DFT results

We ran HSE06 hybrid DFT on YNaSTe in R3m and found that its enthalpy of formation is -1.72 eV atom⁻¹.
When LiMn2GaO4 in I-42m is calculated with DFT (PBEsol) (remark: not the ground state), the enthalpy of formation is -1.60 eV atom⁻¹.
When ordered Hg0.5Cd0.5S in P3m1 is calculated with DFT (PBEsol), the enthalpy of formation is -0.39 eV atom⁻¹.
We ran r²SCAN+D3(BJ) on SrCaBi4O8 in Cm and found that its enthalpy of formation is -1.88 eV atom⁻¹.
When PbGe5Si2 in Pmm2 is calculated with SCAN (remark: doubtful: it includes the strain energy of another functional's geometry), the enthalpy of formation is 0.13 eV atom⁻¹.
Experimentally, Pt2Si (I4/mmm) has a formation enthalpy of -190 kJ/mol (298.15 K, calorimetry). When Pt2Si in P-62m is calculated with DFT (PBEsol), the enthalpy of formation is -0.67 eV atom⁻¹.
We ran PET-OMat-S (machine-learned potential) on Li2BaSbP in I4mm and found that its enthalpy of formation is -0.79 eV atom⁻¹.
When SrMg2SbBi in P3m1 is calculated with r2SCAN meta-GGA, the enthalpy of formation is -0.84 eV atom⁻¹.